Q: What does PET-MAD-S 1.6 (machine-learned potential) give for ZrNbW4Cr2N4 (space group I4mm) (-1.2% [001] uniaxial strain)?
A: The volume is 11.7 Å3/atom.

When In2Si2O7 (C2/m) is measured, the volume is 11.89 Å³/atom (300 K, diffraction).
Task: estimate the GGA-PBEsol result for thortveitite-type In2Si2O7.
Answer: volume 12.1 Å3/atom

Q: What does r²SCAN give for RbPrTe2 (space group R-3m)?
A: The volume is 40.5 Å3/atom.

Task: estimate the MACE-MPA-0 (machine-learned potential) result for Au5Cu3 (space group I4mm) (2 GPa).
Answer: volume 15.7 Å3/atom